DFT results

| compound | symmetry | system | theory | remark | calculated band gap [eV] | experimental value |
|---|---|---|---|---|---|---|
| zirconium titanium niobium silicide Zr<sub>2</sub>TiNbSi<sub>4</sub> | Pm | - | GGA-PBE | - | 0.00 | - |
| shcherbinaite (V<sub>2</sub>O<sub>5</sub>) | - | - | GGA-PBEsol | - | 1.75 | optical gap = 2.3 eV (orthorhombic layered (Pmmn), single crystal, 300 K, transmission EELS) |
| beta-Ga<sub>2</sub>O<sub>3</sub> | - | - | GGA-PBE | - | 2.03 | band gap = 4.8 eV (approximate) |
| ZB InP (110) surface | - | t<sub>film</sub> = 8.4 Å | HSE06@PBE | - | 1.79 | bulk InP (F-43m): band gap = 1.35 eV (300 K) |
| hexagonal Na<sub>3</sub>Bi (10-10) surface | P6<sub>3</sub>/mmc | t<sub>film</sub> = 14.0 Å | GGA-PBEsol | - | 0.00 | Na3Bi (P63/mmc): band gap = 0.3 eV (film, 2 layers, 5 K, scanning tunnelling spectroscopy) |
| calcium gallium arsenide CaGa<sub>2</sub>As<sub>2</sub> | R-3m | (11-20)-oriented surface, t<sub>film</sub> = 4.0 Å | MS2 | - | 1.22 | - |
| ScInAl2N4 | P3m1 | (11-20) surface, 6.6 Å film | B3LYP | - | 2.92 | - |
| TiGeO<sub>4</sub> (010) surface | Cmmm | t<sub>film</sub> = 6.4 Å | HSE | - | 3.37 | - |
| monoclinic ZrO2 | P21/c | (001) surface, 7.8 Å film | PBE0@PBE | - | 6.55 | bulk ZrO2 (P21/c): band gap = 5.5 eV |
| alpha-Li<sub>3</sub>N (11-20) surface | - | t<sub>film</sub> = 12.6 Å | r2SCAN+D3(BJ) | - | 1.01 | bulk Li3N (hexagonal alpha-Li3N, P6/mmm): band gap = 2.18 eV (single crystal, optical measurement) |
| InGa<sub>2</sub>Al<sub>3</sub>As<sub>4</sub>P<sub>2</sub> | P1 | - | r²SCAN | - | 1.66 | - |
| copper thallium sulfide Cu<sub>2</sub>TlS<sub>2</sub> | I4/mmm | (101)-oriented surface, t<sub>film</sub> = 10.7 Å | GGA-PBEsol | - | 0.00 | - |
| ScSbSe<sub>2</sub>Te | R3m | 2D form, 2-layer | GGA-PBE | doubtful: so small a gap may close between the k-points | 0.06 | - |
| Al2Ga2Te2SeS | - | sheet | PBE0@PBE | - | 3.02 | - |
| Na<sub>9</sub>Sb<sub>2</sub>P | Immm | - | PBE0@PBE | - | 1.65 | - |
| sodium mercury hydride NaHgH<sub>3</sub> | Pm-3m | - | WC | - | 0.00 | - |
| Sn<sub>3</sub>SSe<sub>5</sub> | Cm | 2D form, 1-layer-thick film | PBE+D3(BJ) | - | 0.80 | bulk Sn3SSe5 (alloy, P-3m1): optical gap = 1.41 eV (300 K, piezoreflectance) |
| yttrium cobalt gold arsenide YCo<sub>2</sub>Au<sub>2</sub>As<sub>2</sub> | Pm | - | GGA-PBE | - | 0.00 | - |
| bismuth manganese aluminum oxide Bi<sub>2</sub>MnAlO<sub>6</sub> | R3 | - | HSEsol | - | 0.00 | - |
| In2AlSb3 | P3m1 | (11-20) surface, 9.1 Å film | PBE0@PBE | - | 1.91 | - |
| Bi<sub>2</sub>O<sub>2</sub>Se (100) surface | I4/mmm | t<sub>film</sub> = 5.8 Å | PBE0 | - | 0.00 | - |
| ordered Ge<sub>1.5</sub>Si<sub>1.5</sub>N<sub>4</sub> | R-3m | - | HSE06@PBE | - | 2.81 | - |
| stishovite (SiO2) | P42/mnm | - | HSE06@PBE | - | 7.70 | optical gap = 8.75 eV (single crystal, 290 K, optical absorption threshold) |
| tin lead oxide SnPb<sub>3</sub>O<sub>4</sub> | I4mm | 2D form, 2-layer | rev-vdW-DF2 | - | 1.48 | - |